Computed values

Compound & Symmetry & System & Method & Result & measured \\
\hline
GeSiO$_{4}$ & P2$_{1}$, monoclinic & uniaxial strain ∥ [100]: +1% & DFT-PBE & lattice constant a 5.130 Å; lattice constant b 5.115 Å; lattice constant c 7.137 Å; density 2.921 g/cm³; mean distance to the nearest neighbour 1.673 Å; shortest distance from O to its first shell of neighbours 1.624 Å & - \\
LaYAl$_{2}$O$_{6}$ & R32, rhombohedral & - & DFT-PBE & formation energy -3.30 eV per atom & - \\
TaWO$_{4}$ & P-6m2, hexagonal & (0001) biaxial strain, ε = -1.5% & rVV10 & volume 11.9 Å³ per atom & - \\
YAlGa$_{2}$N$_{4}$ & R3m, rhombohedral & - & optB88-vdW & hole mass (harmonic mean over directions) 0.670 m_e & - \\
InAlSb$_{2}$ & P-4m2, tetragonal & (110) biaxial strain, ε = +1% & revPBE & calculated smallest direct gap 0.465 eV & - \\
SiZrO4 & Cmmm & at 3 GPa & PET-OMat-S (machine-learned potential) & volume 10.4 Å³ per atom & SiZrO4 (I41/amd) at ambient pressure: volume = 10.97 Å³/atom (diffraction) \\
PbHgTe$_{2}$ & P4/mmm, tetragonal & with the lattice vectors of CdHgTe$_{2}$ & MACE-MPA-0 (machine-learned potential) & shear modulus (Hill average) 16.95 GPa; Young's modulus (Hill average) 46.52 GPa; elastic constant C11 85.68 GPa; elastic constant C12 67.09 GPa; elastic constant C13 33.54 GPa; elastic constant C33 106.3 GPa & - \\
La2TaNbO8 & P2 & +1% uniaxial strain along [001] & DFT-r2SCAN & hole mass (harmonic mean over directions) 1.994 m_e; energy relative to the unstrained cell 0.676 meV/atom; uniaxial stress, positive in tension 1.801 GPa & - \\
Ba2YCu5S6 & C2/m & +0.75% biaxial strain in the (100) plane & MACE-MPA-0 (machine-learned potential) & volume 20.9 Å³ per atom & - \\
CuSnO2 & P4mm & -2.4% biaxial strain in the (001) plane & rev-vdW-DF2 & mean Fermi velocity 5.170 10⁵ m/s; energy relative to the unstrained cell 11.98 meV/atom; mean in-plane stress, positive in tension -5.360 GPa & - \\
NiAs-type PtSb & P6$_{3}$/mmc, hexagonal & (11-20) biaxial strain, ε = +1% & DFT-PBE & lattice constant a 4.246 Å; lattice constant c 5.592 Å; density 12.19 g/cm³; mean distance to the nearest neighbour 2.801 Å; shortest distance from Sb to its first shell of neighbours 2.806 Å; longest distance from Sb to its first shell of neighbours 2.818 Å & unstrained PtSb (NiAs type, P63/mmc): a = 4.138, c = 5.471 Å \\
Ge$_{2}$Ga$_{2}$Te$_{5}$ & R3m, rhombohedral & - & rev-vdW-DF2 & density 6.231 g/cm³; mean distance to the nearest neighbour 2.810 Å; lattice constant a 4.095 Å; lattice constant c 50.78 Å; mean distance from the Ga site to its 6 nearest neighbours 2.887 Å & - \\